Calculations on orthorhombic Pt3AgCu4 in Pmm2 (-3% uniaxial strain along [010]) with EAM (force field) yield a cell volume per atom of 13 A^3/atom.
With BEEF-vdW, we obtain for TiPt3Au2 in Cmmm an electronic DOS in a window of about ±0.2 eV centered on the Fermi energy of 0.506 states/eV per atom.
With TASK, we obtain for tetragonal Rb2TeCl4Br2 in I4/mmm (-1.6% uniaxial strain along [110]) a calculated band-gap energy of 3.1 eV.
With RS-DDH, we obtain for monoclinic ordered AlP0.25As0.25Sb0.5 in Cm (-3% uniaxial strain along [001]) a calculated band-gap energy of 1.4 eV.
With r²SCANh, we obtain for orthorhombic ordered Zn0.25Cd0.75Se0.25Te0.75 in Amm2 a calculated band-gap energy of 1.6 eV.
Calculations on orthorhombic TaNbMn in Imma with SevenNet-l3i5 (machine-learned potential) (remark: without LO-TO splitting) yield a highest-frequency Γ mode without LO–TO splitting of 286 1/cm.
Calculations on orthorhombic ordered Ba0.5Sr0.5MgAg in Fmm2 with r2SCAN yield an a-axis lattice constant of 6.576 Å, a b of 6.582 Å, a c lattice constant of 16.67 Å, a crystallographic density D_x of 4.505 g/cc and a mean nearest-neighbour (NN) spacing of 3.084 Å.
Calculations on trigonal ordered LiTaSe1.5S0.5 in P3m1 with optB88-vdW yield an effective mass of electrons of 0.46 m_e.
Calculations on kawazulite (Bi2Te2Se) with optB88-vdW yield a calculated lowest direct band-gap energy E_dir of 0.240 eV. As measured, it has a band gap of 0.3 eV (n-type).
Calculations on monoclinic C2H4N2O2 in P21/c with evGW0@r²SCAN yield a calculated lowest direct band-gap energy E_dir of 6.699 eV.
Calculations on Ba2MnZnO2SeS in P3m1 (spins alternating (0001) planes) with HSE06 yield a calculated band-gap energy of 1.9 eV.
Calculations on trigonal NaLiZnS2 in P3m1 (on the lattice of NaLiZnSe2) with PBEsol yield an effective mass of electrons of 0.19 m_e.
With rMS-RPBEl, we obtain for Cr2FeGaN in P4/mmm (+1.2% biaxial strain in the (001) plane) (remark: doubtful) a cell volume per atom of 11 A^3/atom.
Calculations on HfMnCrO6 in P312 with MACE-MPA-0 (machine-learned potential) yield a shear modulus (VRH average) of 95.01 GPa, an E_VRH of 245.2 GPa, an elastic stiffness constant C11 of 322.4 GPa, an elastic stiffness constant C12 of 137.2 GPa, an elastic stiffness constant C13 of 139.3 GPa and an elastic stiffness constant C33 of 281.2 GPa.
With rigid-ion Morse (force field), we obtain for rhombohedral NiCr2TiO6 in R3 (remark: without LO-TO splitting) a highest-frequency Γ mode without LO–TO splitting of 826 1/cm.
With BLYP, we obtain for tetragonal Mg4YSe5 in I4/mmm (on the lattice of Mg4ScSe5) an electronic DOS in a window of about ±0.2 eV centered on the Fermi energy of 0.190 states/eV per atom.
Calculations on FeCo7 in Pmmm with PET-OMat-S (machine-learned potential) (remark: without LO-TO splitting) yield a highest-frequency Γ mode without LO–TO splitting of 268 1/cm.
With HSE06, we obtain for SnZnSSe in P3m1 (+3% biaxial strain in the (0001) plane, other dimensions held) a calculated lowest direct band-gap energy E_dir of 1.350 eV and a m_h* (harmonic average over directions) of 0.480 m_e.
With r2SCAN, we obtain for gold (-2.4% uniaxial strain along [110]) an electronic DOS in a window of about ±0.2 eV centered on the Fermi energy of 0.269 states/eV per atom and a Fermi-surface average of v_F of 14.36 10⁵ m/s.
With r²SCAN+rVV10, we obtain for orthorhombic lead zirconate in Pbam (+1% biaxial strain in the (001) plane) a m_h* (harmonic average over directions) of 0.697 m_e.
Calculations on orthorhombic CoAu2In in Pmmm with r2SCAN (remark: doubtful: it relaxed to a cell whose proportions differ from the given one's by over 8%) yield a net magnetization of 0.0 μB/atom.
Calculations on RTP (RbTiPO5) (at 2.5 GPa) with PBEsol yield a maximum distance from P to its first-shell neighbors of 1.554 Å and a volumetric strain of -2.725 %.
Calculations on monoclinic CoCrRhSe4 in Cm (spins parallel) with PBEsol yield an a-axis lattice constant of 12.18 Å, a b of 3.545 Å, a c lattice constant of 6.061 Å, a crystallographic density D_x of 7.545 g/cc and a mean nearest-neighbour (NN) spacing of 2.398 Å.
With PBE, we obtain for TmFeRhPb4 in Pnma a ΔE_f of 0.0 eV atom⁻¹.
Calculations on orthorhombic Pb3STe2 in Immm with PET-OMat-S (machine-learned potential) yield a ΔE_f of -0.4 eV atom⁻¹.
Calculations on Ni2Cu4Al7Sn in Pm with r2SCAN yield an electronic DOS in a window of about ±0.4 eV centered on the Fermi energy of 0.272 states/eV per atom.
Calculations on monoclinic MgNb5O12 in C2 with r2SCAN yield an electronic DOS in a window of about ±0.4 eV centered on the Fermi energy of 0.272 states/eV per atom.
With BEEF-vdW, we obtain for Ga in R-3m a cell volume per atom of 24 A^3/atom. Experiment gives Ga (Cmcm) a volume of 18.68 Å³/atom (257 K, diffraction).
With r2SCAN, we obtain for monoclinic SrMg3PbN4 in Cm an effective mass of electrons of 0.16 m_e.
Calculations on trigonal Fe2Ga2O5 in P-3m1 with rVV10 yield a ΔE_f of -1.5 eV atom⁻¹.
With TASK, we obtain for monoclinic MgIn2Se2Te2 in C2 (remark: doubtful) a m_h* (harmonic average over directions) of 0.406 m_e.
With PET-MAD-S 1.6 (machine-learned potential), we obtain for BiO2 in C2/c (+3% biaxial strain in the (001) plane, other dimensions held) a strain energy of 15.92 meV per atom and an avg. in-plane stress (+ = tension) of 5.444 GPa.